First-principles data

Crystal	Space group	Case	Method	Calculated E_gap [eV]	lab value
HfPtTe₄	P2/m, monoclinic	-	HSE06	0.00	-
ZrSiC₂	R3m, rhombohedral	+0.75% uniaxial strain along [0001]	PBEsol	0.92	-
Sr₄PtO₆	R3̄c, rhombohedral	-2% uniaxial strain along [1-100]	PBEsol	2.17	-
InBP2	R3	-	PBE+D3(BJ)	0.00	-
CuHgCl₄	P4̄m2, tetragonal	-	PBE+D3	0.00	-
CuAl2	I4/mmm	-1.2% biaxial strain in the (001) plane	rev-vdW-DF2	0.00	unstrained CuAl2 (CuAl2 type, I4/mcm): band gap 0 eV (a metal, no gap)
AuCuSn₂	P6̄m2, hexagonal	-0.8% biaxial strain in the (0001) plane	PBE	0.00	-
MgSc₂S₄ thiospinel	-	started as I41/amd	r2SCAN	1.99	band gap 3.0 eV (powder, 300 K, optical)